zincblende ZnS [F-43m] was studied in PBEsol, where its mean atomic volume equals 19 Å³/atom. Measurements on it find a volume of 19.84 Å³/atom (diffraction).
loellingite FeAs2 (at 5 GPa) was studied in PBEsol, where its mean atomic volume equals 14 Å³/atom. In the lab, FeAs2 (Pnnm) at ambient pressure shows a volume of 15.24 Å³/atom (diffraction).
B2 P1 Sb1 [R3m] (+1.5% uniaxial strain along [0001]) was studied in MACE-MPA-0 (machine-learned potential), where its mean atomic volume equals 15 Å³/atom.
α-B (-2.4% biaxial strain in the (10-10) plane) was studied in PET-OMAD-S (machine-learned potential), where its mean atomic volume equals 7 Å³/atom. Experiment gives unstrained B (R-3m) a volume of 7.32 Å³/atom (diffraction).